[PBE0] NaLu(CO3)2 (#15): volume = 12.0 Å³ per atom
[r2SCAN] Li4PrZnSb3 (#160): volume = 22.9 Å³ per atom
[r2SCAN+rVV10] Tl4(SeO3)(SeO4) (#8): volume = 18.7 Å³ per atom
[PBE] ErBi2O4Br (P4/mmm): volume = 17.7 Å³ per atom [experiment: volume = 17.02 Å³/atom (diffraction)]
[r2SCAN+rVV10] α-tin(II) sulfide: volume = 24.6 Å³ per atom [experiment: volume = 24.54 Å³/atom (diffraction)]
[r2SCAN] CeSn4As5 (#166): volume = 24.9 Å³ per atom
[r2SCAN+rVV10] TlCu3O4 (#225): volume = 12.3 Å³ per atom
[r2SCAN] MoH (#225): volume = 8.7 Å³ per atom
[r2SCAN+D4] AgScP2Se6 (P-31c): volume = 24.5 Å³ per atom
[r2SCAN] K3RuO5 (#186): volume = 18.6 Å³ per atom
[r2SCAN+U] Ag5CrCl8 (#65): volume = 23.6 Å³ per atom
[r2SCAN] RuOF3 (#5): volume = 12.2 Å³ per atom
[r2SCAN] LaOs3B2 (#191): volume = 13.8 Å³ per atom
[r2SCAN] CaIr2As2 (I4/mmm), no spin: volume = 19.0 Å³ per atom
[r2SCAN] UNpO6 (#225): volume = 17.5 Å³ per atom
[r2SCAN] antiperovskite Mn3IrN: volume = 12.1 Å³ per atom [experiment: volume = 11.98 Å³/atom (diffraction)]
[PBE] KCu2NbSe4 (#40): volume = 27.1 Å³ per atom [experiment: volume = 25.42 Å³/atom (diffraction)]
[PBE] LiCoPtAl4 (#123): volume = 14.7 Å³ per atom
[r2SCAN] orthorhombic nickel monosilicide (#62): volume = 11.9 Å³ per atom [experiment: volume = 12.15 Å³/atom (diffraction)]
[r2SCAN] gadolinium aluminate (#167): volume = 10.3 Å³ per atom [experiment: GdAlO3 (Pnma): volume = 10.38 Å³/atom (295 K, diffraction)]
[r2SCAN+U] Cu2FeCrO4 (P2/m): volume = 11.2 Å³ per atom
[r2SCAN] Fe3NiAs4 (#11): volume = 13.8 Å³ per atom
[r2SCAN+rVV10] Na2MoTcO6 (#14): volume = 11.1 Å³ per atom
[rev-vdW-DF2] KCuThSe3 (#63): volume = 27.1 Å³ per atom
[r2SCAN+rVV10] chromium(III) oxyhydroxide (#205): volume = 7.4 Å³ per atom [experiment: CrO2H (Pmn21): volume = 7.82 Å³/atom (diffraction)]
[r2SCANh] BC2N (Pmmn): volume = 9.2 Å³ per atom
[r2SCAN] NaYThS4 (#24), spin polarisation off: volume = 21.7 Å³ per atom
[r2SCAN+U] ZnFe3O4 (#131): volume = 12.1 Å³ per atom
[r2SCAN] Li3MgCd2P3 (#119): volume = 18.5 Å³ per atom
[PBE] Na8LiTe (P4/nmm), no spin: volume = 34.3 Å³ per atom
[PBE0] SrMgF4 (Cmc21): volume = 13.5 Å³ per atom [experiment: SrMgF4 (P21): volume = 13.20 Å³/atom (150 K, diffraction)]
[r2SCAN] SrEu(CO3)2 (#156): volume = 12.9 Å³ per atom